Simulation summary

[r2SCAN] La2Pd4P3 in I-4m2: electronic density of states near the Fermi level (within about 0.2 eV) = 0.223 states/eV per atom
[WC] ZnPd4Pt4 in I4/mmm, (110)-oriented surface, d_slab = 11.6 Å: electronic density of states near the Fermi level (within about 0.2 eV) = 1.222 states/eV per atom
[rev-vdW-DF2] SrGaBi in Pnma, (110) surface, 8.4 Å film: electronic density of states near the Fermi level (within about 0.2 eV) = 0.233 states/eV per atom
[r2SCAN+SOC] PuAs in Fm-3m, (110) surface, 12.2 Å film: electronic density of states near the Fermi level (within about 0.2 eV) = 1.160 states/eV per atom, maximum spin magnetic moment on a single atom = 5.059 μ_B, max. abs. orbital moment on a single atom = 1.637 μ_B
[TM] AuPtTi in P4/nmm: electronic density of states near the Fermi level (within about 0.2 eV) = 0.413 states/eV per atom
[HISS] Sr2Cu in Pnma, (010) surface, 8.6 Å film: electronic density of states near the Fermi level (within about 0.2 eV) = 0.744 states/eV per atom
[PBEsol] Fe4Ge, (110)-oriented slab, with a thickness of about 9 Å: electronic density of states near the Fermi level (within about 0.2 eV) = 0.856 states/eV per atom, spin polarization near the Fermi level = -27.35 %, maximum spin magnetic moment on a single atom = 2.598 μ_B
[optB88-vdW] GaAu5Ba2 in I4mm, (100)-oriented surface, d_slab = 13.0 Å (remark: doubtful: the cells may differ in a second way, such as a distortion that only some of them made, so their differences needn't come from the stated change): electronic density of states near the Fermi level (within about 0.2 eV) = 0.406 states/eV per atom
[r2SCAN] Sn7In2 in P-31m, (10-10)-oriented surface, d_slab = 4.9 Å (remark: doubtful: the cells may differ in a second way, such as a distortion that only some of them made, so their differences needn't come from the stated change): electronic density of states near the Fermi level (within about 0.2 eV) = 0.568 states/eV per atom
[PBEsol] GaWSrO5 in C2/c, (110)-oriented surface, d_slab = 10.3 Å: electronic density of states near the Fermi level (within about 0.2 eV) = 0.270 states/eV per atom
[r2SCAN-L] GaMg3 in Pm-3m: electronic density of states near the Fermi level (within about 0.2 eV) = 0.385 states/eV per atom, average v_F = 9.857 10⁵ m/s
[PBEsol] Pd2Nb in Immm: electronic density of states near the Fermi level (within about 0.2 eV) = 0.609 states/eV per atom, average v_F = 5.575 10⁵ m/s
[LDA (VWN)] Ag2Ba in P6/mmm: electronic density of states near the Fermi level (within about 0.2 eV) = 0.402 states/eV per atom, average v_F = 5.899 10⁵ m/s
[LDA] AgPdCaSi2 in I-4m2: electronic density of states near the Fermi level (within about 0.2 eV) = 0.449 states/eV per atom
[vdW-DF] CuAg4 in C2/c, (001)-oriented surface, d_slab = 9.2 Å: electronic density of states near the Fermi level (within about 0.2 eV) = 0.302 states/eV per atom
[HSE03+SOC] MoNbTi in P3m1, (11-20)-oriented surface, d_slab = 6.7 Å: electronic density of states near the Fermi level (within about 0.2 eV) = 1.073 states/eV per atom
[BLYP] Ag2MgTeSe4 in Imma, (110)-oriented surface, d_slab = 13.9 Å: electronic density of states near the Fermi level (within about 0.2 eV) = 0.409 states/eV per atom
[MS0] NbMoN in P3m1, (11-20) surface, 6.2 Å film: electronic density of states near the Fermi level (within about 0.2 eV) = 0.535 states/eV per atom
[optB88-vdW] VTi2Se6 in C2/m, freestanding sheet, thickness 1 layer: electronic density of states near the Fermi level (within about 0.2 eV) = 0.503 states/eV per atom, spin polarization near the Fermi level = 74.82 %, maximum spin magnetic moment on a single atom = 1.210 μ_B
[LDA] In4Ag in I4/m, (100)-oriented surface, d_slab = 10.3 Å (remark: doubtful): electronic density of states near the Fermi level (within about 0.2 eV) = 0.376 states/eV per atom
[HSE12s+SOC] InPt2SrSb in P21/m, (010)-oriented surface, d_slab = 9.0 Å (remark: doubtful: the cells may differ in a second way, such as a distortion that only some of them made, so their differences needn't come from the stated change): electronic density of states near the Fermi level (within about 0.2 eV) = 0.439 states/eV per atom
[r2SCAN+SOC] Ga2Zn3Ag3 in C2/m: electronic density of states near the Fermi level (within about 0.2 eV) = 0.263 states/eV per atom
[PBEsol] Pt2MnZr in I-4m2, (100)-oriented surface, d_slab = 5.9 Å: electronic density of states near the Fermi level (within about 0.2 eV) = 0.950 states/eV per atom, spin polarization near the Fermi level = -8.91 %, maximum spin magnetic moment on a single atom = 3.845 μ_B
[PBEsol] TiTaMo4 in Cmmm, (010) surface, 19.1 Å film: electronic density of states near the Fermi level (within about 0.2 eV) = 1.034 states/eV per atom
[optB88-vdW] In3Ti4, (0001)-oriented slab, ~12 Å slab cut parallel to the {0001} planes of the hexagonal parent structure: electronic density of states near the Fermi level (within about 0.2 eV) = 1.300 states/eV per atom
[r2SCAN] Ni3CoFe in I4mm, (100)-oriented surface, d_slab = 3.7 Å: electronic density of states near the Fermi level (within about 0.2 eV) = 0.880 states/eV per atom, spin polarization near the Fermi level = -68.74 %, maximum spin magnetic moment on a single atom = 3.099 μ_B
[r2SCAN] SnMn3 in P63/mmc: electronic density of states near the Fermi level (within about 0.2 eV) = 0.795 states/eV per atom, spin polarization near the Fermi level = -54.29 %, maximum spin magnetic moment on a single atom = 3.856 μ_B; vs experiment: ordered moment 3 μB (for Mn, by neutron diffraction)
[r2SCAN] BaNi3 in P63/mmc: electronic density of states near the Fermi level (within about 0.2 eV) = 0.812 states/eV per atom
[PBEsol] AlWNbTi in P4mm: electronic density of states near the Fermi level (within about 0.2 eV) = 0.559 states/eV per atom, average v_F = 2.741 10⁵ m/s, Hill-averaged shear modulus G_H = 75.92 GPa, Young's modulus E in the Hill approximation = 198.3 GPa, stiffness matrix element C11 = 273.5 GPa, stiffness matrix element C12 = 136.3 GPa
[HISS] NiCoFe in Pnma, (001)-oriented surface, d_slab = 7.4 Å: electronic density of states near the Fermi level (within about 0.2 eV) = 0.129 states/eV per atom, spin polarization near the Fermi level = 53.04 %, maximum spin magnetic moment on a single atom = 3.370 μ_B
[r2SCAN] Ir2Nb2Mg in P4/mbm, (100)-oriented surface, d_slab = 7.6 Å: electronic density of states near the Fermi level (within about 0.2 eV) = 0.990 states/eV per atom
[LDA] Ta4C2N in R-3m, (11-20)-oriented surface, d_slab = 4.7 Å: electronic density of states near the Fermi level (within about 0.2 eV) = 0.585 states/eV per atom